Simulation summary

At the r2SCAN meta-GGA level, FeGa2Se4 [P-42m] (remark: not the ground state) shows a largest spin moment on one atom of 3.414 μB.
At the r2SCAN meta-GGA level, TlSbTeO6 [P312] (-1% biaxial strain in the (0001) plane) shows a volume of 17 Å³ per atom.
At the DFT-LDA level, MgAl2SnO6 [R3] shows a volume of 10 Å³ per atom.
According to DFT (PBEsol), Y3ZrTi2N6 [C2/m] has a bulk modulus of 220 GPa.
According to optB88-vdW, Ag2AlBS4 [I-4] (under biaxial strain of +1.5% in the (001) plane, other dimensions fixed) has a calculated band gap of 1.9 eV.
According to DFT (PBEsol), BeZnTeSe [Pmc21] has a longitudinal speed of sound in a polycrystal of 4.495 km/s, a transverse speed of sound in a polycrystal of 2.530 km/s and an elastic Debye temperature of 298.7 K.
At the DFT (PBEsol) level, In4BAs3Sb2 [Cm] shows a formation energy of 0.1 eV per atom.
Experimentally, In0.5Ga0.5N (alloy, wurtzite, P63mc) has a band gap of 1.75 eV (film, 295 K, optical absorption). According to GW (G0W0@PBEsol), InGaN2 [P3m1] (-2% uniaxial strain along [0001]) has a calculated smallest direct gap of 1.206 eV.
At the PET-OMat-S (machine-learned potential) level, Ba4Pt2ZnCuSb4 [Imm2] (-3% [001] uniaxial strain) (remark: without LO-TO splitting) shows a highest zone-center phonon of 186 cm⁻¹.
At the optB88-vdW level, FeRuPt2 [P4/mmm] shows a magnetic moment of 0.9 μB per atom.
According to MS-PBEl, Na3Ag2AuF6 [C2/m] (under biaxial strain of -0.8% in the (001) plane) has a calculated smallest direct gap of 2.247 eV.
According to r²SCAN+D3(BJ)-ATM, MgCd3TeS2Se [Pm] has a hole mass (harmonic mean over directions) of 0.465 m_e.
According to DFT (PBEsol), Pt2NiCuAl2 [R3m] has an elastic constant C33 of 179.9 GPa, an elastic constant C44 of 5.89 GPa, a Poisson's ratio (Hill average) of 0.481, a longitudinal speed of sound in a polycrystal of 3.986 km/s, a transverse speed of sound in a polycrystal of 0.753 km/s and an elastic Debye temperature of 101.8 K.
According to HSE06 hybrid DFT, Mg2OS [Pmmn] (at 2 GPa) has a calculated smallest direct gap of 4.359 eV.
According to HSE06+BSE, BaSrC2O6 [Pm] has a binding energy of the lowest direct exciton of 2.491 eV and a refractive index at 589 nm with excitons of 1.739.
According to SevenNet-l3i5 (machine-learned potential), ScPd5As [P4/mmm] has a volume of 17 Å³ per atom.
At the DFT (PBEsol) level, Cd2SnS2Te [P3m1] shows an electron effective mass of 0.22 electron masses.
At the PET-MAD-S 1.6 (machine-learned potential) level, ordered Cd0.25Hg0.75Te [R3m] (P = 0.5 GPa) shows a volume of 35 Å³ per atom.
At the HSE06 hybrid DFT level, AgIn2SnBi [P3m1] (remark: without LO-TO splitting) shows a highest zone-center phonon of 128 cm⁻¹.
According to HSE06 hybrid DFT, Ag4Ge2S4TeSe [Cm] has a density of 5.104 g/cm³, a mean distance to the nearest neighbour of 2.365 Å, a lattice constant a of 7.221 Å, a lattice constant b of 12.07 Å, a lattice constant c of 6.809 Å and a β of the conventional cell of 91.34 °.
At the PET-MAD-S 1.6 (machine-learned potential) level, strontium hexafluorozirconate (SrZrF6) [P312] (remark: without LO-TO splitting) shows a highest zone-center phonon of 588 cm⁻¹.
At the HSE06 hybrid DFT level, La2AgGa3 [P3m1] shows a formation energy of -0.7 eV per atom.
At the DFT-LDA level, Ca3PtO4 [I4/mmm] shows a formation energy of -2.6 eV per atom.
As measured, Al2Se3 (Cc) has a band gap of 3.1 eV. According to HSE06 hybrid DFT, aluminium selenide (Al2Se3) [Cc] has a calculated band gap of 2.9 eV.
At the BEEF-vdW level, MoTiSiGe3 [C2] (under biaxial strain of -2.25% in the (010) plane, other dimensions fixed) shows a calculated band gap of 0.0 eV.
According to SG4, Rb2TlCO3F [P21/m] (remark: doubtful: the cell and its end members may not have kept one structure) has an energy of mixing from Tl3CO3F and Rb3CO3F in the P63/m structure of -16.38 meV/atom.
At the r2SCAN meta-GGA level, Cu2Au2Ag [C2/c] (under biaxial strain of +1.5% in the (001) plane) shows a volume of 15 Å³ per atom.
At the DFT (PBEsol) level, SiGe [Pmma] (+1.5% biaxial strain in the (010) plane) shows an energy relative to the unstrained cell of 5.329 meV/atom and a mean in-plane stress, positive in tension of 2.637 GPa.
At the rVV10 level, HfV4Se10 [P-3m1] shows a formation energy of -0.7 eV per atom.
According to DFT (PBEsol), ordered PbGe0.25Sn0.75 [P2] has a formation energy of 0.2 eV per atom.
At the DFT (PBEsol) level, Ti3SnO8 [C222] shows a calculated band gap of 2.4 eV.
At the BLYP level, Hf2GaN [P63/mmc] (remark: doubtful: it includes the strain energy of another functional's geometry) shows a formation energy of -1.1 eV per atom.